Calculated properties

ZnBe2S3(0 1 0) surface in #9 was studied in DFT-r2SCAN, where its valence band maximum below the vacuum level equals 6.5 eV.
Within r2SCAN+rVV10, the (001) surface of AgAl2AsSe2 in I-4m2 is found to have a valence band maximum below the vacuum level of 5.2 eV.
Within DFT-r2SCAN, CuGaTeS(0 1 0) surface in #9 is found to have a valence band maximum below the vacuum level of 5.2 eV.
ScInS3(0 1 0) surface in #36 was studied in r2SCAN+rVV10, where its valence band maximum below the vacuum level equals 7.1 eV.
Within DFT-r2SCAN, EuGd2Te4(1 0 0) surface in #62 is found to have a valence band maximum below the vacuum level of 3.9 eV.
Within DFT-r2SCAN, SrGa2Te4(0 1 1) surface in #66 is found to have a valence band maximum below the vacuum level of 5.7 eV.
Bi2ScS4Br(0 0 1) surface in #62 was studied in r2SCAN+rVV10, where its valence band maximum below the vacuum level equals 6.5 eV.
Within r2SCAN+rVV10, orthorhombic Sb2Se3(1 0 0) surface in #62 is found to have a valence band maximum below the vacuum level of 5.3 eV. Experimentally, it has an ionisation energy of 5.13 eV (orthorhombic, Pbnm setting, (100) face, XPS valence band edge and secondary electron cut-off).
Within DFT-r2SCAN, the (011) surface of Na4SnO4 in P-1 is found to have a valence band maximum below the vacuum level of 4.8 eV.
Within r2SCAN+rVV10, Bi2TeS2(0001) surface in #166 is found to have a valence band maximum below the vacuum level of 6.5 eV.
Within DFT-r2SCAN, the (001) surface of As2S5 in Pccn is found to have a valence band maximum below the vacuum level of 6.0 eV.
ordered Mg0.8Cd0.2Se(11-20) surface in #160 was studied in DFT-r2SCAN, where its valence band maximum below the vacuum level equals 6.2 eV.
Within DFT-r2SCAN, the (100) surface of cristobalite-type BPO4 in I-4 is found to have a valence band maximum below the vacuum level of 9.2 eV.
Within DFT-r2SCAN, BaCu2GeS4(10-12) surface in #152 is found to have a valence band maximum below the vacuum level of 5.0 eV.
Ca2PtO4(1 1 0) surface in #55 was studied in DFT-r2SCAN, where its valence band maximum below the vacuum level equals 1.8 eV.
K2CuAs(1 0 0) surface in #63 was studied in r2SCAN+rVV10, where its valence band maximum below the vacuum level equals 1.7 eV.
Within r2SCAN+rVV10, LiInTe2(1 1 0) surface in #122 is found to have a valence band maximum below the vacuum level of 5.8 eV.
The (11-20) surface of MgCdTe2 in R3m was studied in DFT-r2SCAN, where its valence band maximum below the vacuum level equals 5.8 eV.
zinc-blende MgSe(1 1 0) surface was studied in DFT-r2SCAN, where its valence band maximum below the vacuum level equals 6.5 eV.
Within r2SCAN+rVV10, the (011) surface of PbAl2S4 in Cccm is found to have a valence band maximum below the vacuum level of 6.9 eV.
Within DFT-r2SCAN, chalcopyrite BeSiAs2(1 1 0) surface in #122 is found to have a valence band maximum below the vacuum level of 5.5 eV.
Within DFT-r2SCAN, CaCdZn2O4(1 1 0) surface in #121 is found to have a valence band maximum below the vacuum level of 5.7 eV.
olivine Lu2ZnS4(1 0 1) surface was studied in DFT-r2SCAN, where its valence band maximum below the vacuum level equals 5.7 eV.
The (010) surface of CuCd2GaS4 in Cm was studied in DFT-r2SCAN, where its valence band maximum below the vacuum level equals 5.2 eV.